Computed values

According to evGW0@PBEsol, CoAsO4 (P2/m) has a calculated electronic band gap of 3.0 eV. At the HSE level, Lu4SiSe3 (I4/mmm) (using the Y4SiSe3 cell parameters) shows a calculated electronic band gap of 0.0 eV. According to rev-vdW-DF2, aluminium monosulfide (P63/mmc) has a calculated electronic band gap of 1.4 eV. According to LDA+SOC, TiIrGe (Pnma) has a calculated electronic band gap of 0.0 eV. Measurements on it find a band gap of 0 eV (a metal, no gap). According to WC, Sn3PtS7Te (R3m) (+2% [0001] uniaxial strain) has a calculated electronic band gap of 0.5 eV. According to HSE, beta-digallium triselenide (Cc) has a calculated electronic band gap of 2.1 eV. Experimentally, it has a band gap of 1.98 eV (β, 300 K, indirect, optical absorption). At the vdW-DF-C09 level, Hf5ZrC2P2 (Amm2) shows a calculated electronic band gap of 0.0 eV. At the HISS level, W3C (Pnma) shows a calculated electronic band gap of 0.0 eV. At the r²SCAN+D3(BJ) level, C4Br4S3 (P-1) (P = 3 GPa) shows a calculated electronic band gap of 1.3 eV. According to GW (G0W0@r²SCAN), ZnHgSSe (P3m1) (-3% biaxial strain in the (10-10) plane) has a calculated electronic band gap of 1.2 eV. At the HSE12s level, Ca4Ir4Si3Ge (R3) shows a calculated electronic band gap of 0.0 eV. According to r²SCAN, Pu2Rh2In (P4/mbm) has a calculated electronic band gap of 0.0 eV. At the GW (G0W0@r²SCAN) level, PbSbAsO6 (P312) (using the BaSbAsO6 cell parameters) shows a calculated electronic band gap of 4.4 eV. According to r²SCAN, Pb6Zn4Se4TeS5 (Pm) (using the Pb6Sn4Se4TeS5 cell parameters) has a calculated electronic band gap of 1.1 eV. At the PBE0 level, InAl3AsSb3 (R3m) shows a calculated electronic band gap of 1.6 eV. According to AM05, SrNiPdInSi (Pma2) has a calculated electronic band gap of 0.0 eV. According to GGA-PBEsol, LiHg2TlO4 (I-42m) has a calculated electronic band gap of 0.0 eV. At the GGA-PBEsol level, SrCaZnP2 (Cmc21) ((001) in-plane biaxial strain of -3%) shows a calculated electronic band gap of 0.7 eV. At the WC level, PbGe3O8 (C2/m) (using the SnGe3O8 cell parameters) shows a calculated electronic band gap of 0.8 eV. At the r²SCAN level, Li2HgSiSSe3 (Cm) (Cm atomic arrangement with 50% mixed pairs) shows a calculated electronic band gap of 2.2 eV. At the GGA-PBEsol level, IrCo2PdSi4 (Pmmm) shows a calculated electronic band gap of 0.0 eV. At the vdW-DF-cx level, Sr3Mg2P4 (C2/m) ((100) in-plane biaxial strain of -1%) shows a calculated electronic band gap of 0.0 eV. According to SCAN, Pd2CoNiGe2 (P-4m2) has a calculated electronic band gap of 0.0 eV. According to HSE, NaScRuH6 (F-43m) (using the NaLaRuH6 cell parameters) has a calculated electronic band gap of 3.4 eV.